Computed values

| Crystal | Symmetry | Case | lab value | Theory | Remark | Volume [Å³/atom] |
|---|---|---|---|---|---|---|
| CeB₂C₂ | P4/mbm, #127 | - | volume = 11.22 Å³/atom (diffraction) | DFT-r2SCAN | - | 11.1 |
| SrGe4O9 | P321 | - | volume = 12.60 Å³/atom (293 K, diffraction) | DFT-r2SCAN | - | 12.7 |
| Ca₁.₂₅Sr₃.₇₅Si₃ | I4/mcm, #140 | statistically disordered mixed crystal | - | DFT-r2SCAN | - | 31.0 |
| In1.5Lu0.5O3 | Ia-3 | random alloy | - | DFT-r2SCAN | - | 13.3 |
| ferroelectric LiTaO₃ | R3c, #161 | - | volume = 10.56 Å³/atom (diffraction) | DFT-r2SCAN | - | 10.5 |
| Sr₃VPO₈ | R3̄m, #166 | statistically disordered mixed crystal | - | DFT-r2SCAN | - | 13.4 |
| thortveitite (Sc₂Si₂O₇) | - | - | volume = 11.47 Å³/atom (diffraction) | DFT-r2SCAN | - | 11.5 |
| ZnSiAsP | I4̄2d, #122 | statistically disordered mixed crystal | - | DFT-r2SCAN | - | 20.1 |
| ordered Cd₀.₂₅Zn₀.₇₅S | P4̄3m, #215 | - | - | DFT-r2SCAN | - | 20.9 |
| calcium nickel oxide (CaNiO₃) | P6₃mc, #186 | - | - | DFT-r2SCAN | - | 11.2 |
| CaIn2P2 | P63/mmc | - | volume = 24.39 Å³/atom (90 K, diffraction) | DFT-r2SCAN | - | 24.8 |
| C8H8O4Zn | P-1 | - | volume = 9.98 Å³/atom (293 K, diffraction) | r2SCAN+rVV10 | - | 9.3 |
| TaTiGaC | P6₃/mmc, #194 | statistically disordered mixed crystal | - | DFT-r2SCAN | - | 13.8 |
| zircon (ZrSiO₄) | - | - | volume = 10.86 Å³/atom (diffraction) | DFT-r2SCAN | - | 10.9 |
| CaCoₓMg₁₋ₓSi₂O₆ (x = 0.5) | C2/c, #15 | statistically disordered mixed crystal | - | r2SCAN+U | - | 11.1 |
| InₓGa₁₋ₓAs (x = 0.244) | F4̄3m, #216 | statistically disordered mixed crystal | - | r2SCAN+rVV10 | - | 23.8 |
| yttrium molybdenum oxide (Y₃MoO₇) | C222₁, #20 | - | - | r2SCAN+U | - | 13.1 |
| Al₃SbC₃ | R3̄m, #166 | statistically disordered mixed crystal | - | DFT-r2SCAN | The cell didn't keep the structure that is given, since its atoms moved up to 1.8 Å from their sites and it was strained by 5%, so its values are those of a distorted form | 13.5 |
| In₃AsSe₆ | P1̄, #2 | - | - | r2SCAN+rVV10 | - | 27.3 |
| YₓCa₁₋ₓPtGe₂ (x = 0.25) | Immm, #71 | statistically disordered mixed crystal | - | DFT-r2SCAN | - | 19.6 |
| AgIn0.9Al0.1O2 | R-3m | random alloy | - | DFT-r2SCAN | - | 14.3 |
| plutonium iodide (PuI₂) | P6₃mc, #186 | - | - | r2SCAN+rVV10 | - | 38.6 |
| ZrₓCe₁₋ₓO₂ (x = 0.625) | P4₂/nmc, #137 | statistically disordered mixed crystal | - | DFT-r2SCAN | - | 12.1 |
| Ag0.254Rh0.746 | Fm-3m | random alloy | - | DFT-r2SCAN | - | 14.5 |
| MoP | I41md | - | MoP (P-6m2): volume = 14.35 Å³/atom (diffraction) | DFT-r2SCAN | - | 14.4 |
| VₓTi₁₋ₓB₂ (x = 0.75) | P6/mmm, #191 | statistically disordered mixed crystal | - | DFT-r2SCAN | - | 7.9 |
| Hg0.257Zn0.743Te | F-43m | random alloy | - | r2SCAN+rVV10 | - | 29.7 |
| ordered Ba₀.₅Sr₀.₅TiO₃ | P4/mmm, #123 | - | - | DFT-r2SCAN | - | 12.3 |
| Gd₁.₈₃₃Y₁.₁₆₇GaO₆ | Cmc2₁, #36 | statistically disordered mixed crystal | - | DFT-r2SCAN | - | 13.6 |
| Cr0.25Mn0.75Au4 | I4/m | random alloy | - | DFT-r2SCAN | - | 17.0 |
| ScPSe₃ | R3̄, #148 | - | - | r2SCAN+rVV10 | - | 23.8 |
| Cu₂HgSnTe₂.₅S₁.₅ | I4̄2m, #121 | statistically disordered mixed crystal | - | r2SCAN+rVV10 | - | 26.2 |